Calculated properties

[r2SCAN+rVV10] UCu2Ba2Se5 (No. 12): Pugh's ratio B/G = 1.86, longitudinal speed of sound = 3.62 km s⁻¹, vt = 2.03 km s⁻¹, average sound velocity = 2.26 km s⁻¹, Debye temperature = 227 K, minimum lattice thermal conductivity κ_min = 0.49 W/m-K
[r2SCAN] Cu2GeTeSe2 (No. 44): Pugh's ratio B/G = 2.18, longitudinal speed of sound = 4.19 km s⁻¹, vt = 2.23 km s⁻¹, average sound velocity = 2.50 km s⁻¹, Debye temperature = 261 K, minimum lattice thermal conductivity κ_min = 0.59 W/m-K
[r2SCAN] Ru2HoP2 (No. 139) (remark: metallic, and in good metals electrons carry most of the heat): Pugh's ratio B/G = 1.65, longitudinal speed of sound = 5.95 km s⁻¹, vt = 3.44 km s⁻¹, average sound velocity = 3.82 km s⁻¹, Debye temperature = 457 K, minimum lattice thermal conductivity κ_min = 1.2 W/m-K
[r2SCAN+U] NiMg14CaO16 (No. 47): Pugh's ratio B/G = 1.30, longitudinal speed of sound = 9.38 km s⁻¹, vt = 5.78 km s⁻¹, average sound velocity = 6.38 km s⁻¹, Debye temperature = 893 K, minimum lattice thermal conductivity κ_min = 2.6 W/m-K
[r2SCAN] GdPdHg (P-62m) (remark: metallic, and in good metals electrons carry most of the heat): Pugh's ratio B/G = 3.51, longitudinal speed of sound = 3.31 km s⁻¹, vt = 1.50 km s⁻¹, average sound velocity = 1.70 km s⁻¹, Debye temperature = 181 K, minimum lattice thermal conductivity κ_min = 0.45 W/m-K
[r2SCAN] Sn2Mn8B3 (No. 59) (remark: metallic, and in good metals electrons carry most of the heat): Pugh's ratio B/G = 1.40, longitudinal speed of sound = 5.49 km s⁻¹, vt = 3.32 km s⁻¹, average sound velocity = 3.67 km s⁻¹, Debye temperature = 466 K, minimum lattice thermal conductivity κ_min = 1.2 W/m-K
[r2SCAN+rVV10] C4H5LiO6 (No. 4): Pugh's ratio B/G = 2.18, longitudinal speed of sound = 5.02 km s⁻¹, vt = 2.67 km s⁻¹, average sound velocity = 2.99 km s⁻¹, Debye temperature = 426 K, minimum lattice thermal conductivity κ_min = 1.3 W/m-K
[r2SCAN] AgSrAs (No. 194): Pugh's ratio B/G = 1.58, longitudinal speed of sound = 4.12 km s⁻¹, vt = 2.42 km s⁻¹, average sound velocity = 2.68 km s⁻¹, Debye temperature = 273 K, minimum lattice thermal conductivity κ_min = 0.58 W/m-K; vs experiment: Debye temperature = 220 K (single crystal, calorimetric, low-temperature Cp/T fit with T^3 and T^5 terms)
[r2SCAN] Al3Cu3Zr2Hf (No. 38) (remark: metallic, and in good metals electrons carry most of the heat): Pugh's ratio B/G = 1.67, longitudinal speed of sound = 5.85 km s⁻¹, vt = 3.38 km s⁻¹, average sound velocity = 3.75 km s⁻¹, Debye temperature = 440 K, minimum lattice thermal conductivity κ_min = 1.1 W/m-K
[r2SCAN] InZrHf2N (No. 123) (remark: metallic, and in good metals electrons carry most of the heat): Pugh's ratio B/G = 2.52, longitudinal speed of sound = 4.65 km s⁻¹, vt = 2.37 km s⁻¹, average sound velocity = 2.66 km s⁻¹, Debye temperature = 302 K, minimum lattice thermal conductivity κ_min = 0.76 W/m-K
[r2SCAN] VGaAl (I4/mmm) (remark: metallic, and in good metals electrons carry most of the heat): Pugh's ratio B/G = 2.26, longitudinal speed of sound = 6.08 km s⁻¹, vt = 3.21 km s⁻¹, average sound velocity = 3.59 km s⁻¹, Debye temperature = 431 K, minimum lattice thermal conductivity κ_min = 1.1 W/m-K
[r2SCAN] Al3Ho (No. 166) (remark: metallic, and in good metals electrons carry most of the heat): Pugh's ratio B/G = 1.35, longitudinal speed of sound = 5.44 km s⁻¹, vt = 3.32 km s⁻¹, average sound velocity = 3.67 km s⁻¹, Debye temperature = 409 K, minimum lattice thermal conductivity κ_min = 0.94 W/m-K
[r2SCAN] Pd2La2AsPO2 (No. 99) (remark: metallic, and in good metals electrons carry most of the heat): Pugh's ratio B/G = 2.25, longitudinal speed of sound = 4.58 km s⁻¹, vt = 2.42 km s⁻¹, average sound velocity = 2.70 km s⁻¹, Debye temperature = 305 K, minimum lattice thermal conductivity κ_min = 0.75 W/m-K
[r2SCAN+rVV10] C10H16CdN2O4S4 (No. 2): Pugh's ratio B/G = 2.44, longitudinal speed of sound = 3.47 km s⁻¹, vt = 1.79 km s⁻¹, average sound velocity = 2.00 km s⁻¹, Debye temperature = 271 K, minimum lattice thermal conductivity κ_min = 0.81 W/m-K
[r2SCAN] NbTi3C (No. 12) (remark: metallic, and in good metals electrons carry most of the heat): Pugh's ratio B/G = 2.54, longitudinal speed of sound = 6.50 km s⁻¹, vt = 3.30 km s⁻¹, average sound velocity = 3.70 km s⁻¹, Debye temperature = 447 K, minimum lattice thermal conductivity κ_min = 1.2 W/m-K
[r2SCAN] Au8Hf (No. 139) (remark: metallic, and in good metals electrons carry most of the heat): Pugh's ratio B/G = 6.78, longitudinal speed of sound = 3.14 km s⁻¹, vt = 1.10 km s⁻¹, average sound velocity = 1.25 km s⁻¹, Debye temperature = 143 K, minimum lattice thermal conductivity κ_min = 0.44 W/m-K